crystal & symmetry & case & theory & remark & theoretical VBM–CBM gap [eV] & expt. \\
\hline
hexagonal ZnTe & P63mc & - & CAM-B3LYP & - & 4.76 & ZnTe (P63mc): band gap 2.3 eV (nanostructure, micro-photoluminescence of single nanowires at room temperature) \\
tetragonal MnFe3PtNi3 & P4mm & (1 1 0) slab, 5.5 Å film & WC & - & 0.00 & - \\
trigonal SrSnTeO6 & P312 & (11-20) slab, 10.7 Å film & HSE06 & - & 3.52 & - \\
Ge2BiSb3Te8 & Cm & - & HSE06 & - & 0.44 & - \\
monoclinic Ca3PdCu & P21/m & (0 1 0) slab, 8.3 Å film & r²SCAN & - & 0.00 & - \\
trigonal MgBe2P2 & P-3m1 & - & r²SCAN & - & 1.07 & - \\
KNaHg2Br6 & R-3 & (11-20) surface, 7.1 Å film & HSE12+SOC & - & 4.02 & - \\
cubic Ba3ScO & Pm-3m & - & LAK & - & 0.00 & - \\
rhombohedral BaPd2Au & R-3m & - & HISS & - & 0.00 & - \\
antifluorite K2O & Fm-3m & - & PBEsol+D3(BJ) & - & 1.78 & - \\
Ba2OHI & - & (100) film, about 12 Å thick (on the ordered crystal's own axes) & HSE06 & - & 3.98 & - \\
tetragonal Ti2Mo & I4/mmm & (0 0 1) slab, 18.9 Å film & HSE06 & - & 0.00 & - \\
tetragonal Li4PtO4 & I4/m & - & GGA-PBEsol & doubtful: a missing or small moment may come from starting with too little spin, or none & 0.00 & - \\
hexagonal Ca3STe2 & P63/mmc & (10-10) slab, 7.3 Å film & r²SCAN & doubtful: the cells may differ in a second way, such as a distortion that only some of them made, so their differences needn't come from the stated change & 0.86 & - \\
tetragonal Fe4GaAl5 & P4/mmm & (1 1 0) slab, 4.1 Å film & GGA-PBEsol & - & 0.00 & - \\
orthorhombic ScZr2Co & Pnma & (1 0 0) slab, 15.4 Å film & HSE06 & - & 0.00 & - \\
tetragonal KPrTe4 & P4/nbm & - & GAM & - & 0.00 & - \\
tetragonal Mn5FeNi4 & P4/m & - & GGA-PBEsol & - & 0.00 & - \\
rhombohedral V3Ru4Zn & R-3m & (11-20) slab, 8.4 Å film & HSE06 & - & 0.00 & - \\
triclinic LaAu3As2 & P-1 & (0 1 0) slab, 14.1 Å film & HSE06 & - & 0.00 & - \\
tetragonal NiTaO4 & I41md & (1 1 0) slab, 9.3 Å film & N12-SX & - & 2.38 & - \\
tetragonal Zr2CrZn & P4/mmm & (1 1 0) slab, 11.5 Å film & HSE06 & - & 0.00 & - \\
tetragonal Zn5SSe2Te2 & I-4m2 & - & HSE06 & - & 1.99 & - \\
tetragonal V2MoO6 & P42/mnm & (0 0 1) slab, 8.2 Å film & WC & - & 0.00 & - \\
rhombohedral NiCuAl2 & R3m & (11-20) slab, 4.1 Å film & r²SCAN & - & 0.00 & - \\
rhombohedral ZnAlSbTe & R3m & - & HSE06 & - & 1.99 & - \\
tetragonal Ag2TlInS4 & I-4 & - & WC & - & 0.00 & - \\
orthorhombic Ni2Cu5 & Immm & - & HSE06 & - & 0.00 & - \\
orthorhombic Ag3BrI2 & Imm2 & (0 1 0) slab, 6.7 Å film & GGA-PBEsol & - & 2.03 & - \\
CoRh2Se4 & Fd-3m & - & r²SCAN & - & 0.00 & - \\
orthorhombic Cd3Hg2SeTe4 & Imm2 & (1 0 0) slab, 4.6 Å film & r²SCAN & - & 1.76 & - \\
Sc2InS & - & thin film exposing the (11-20) face, about 9 Å thick (on the ordered crystal's own axes) & HSEsol & - & 0.00 & - \\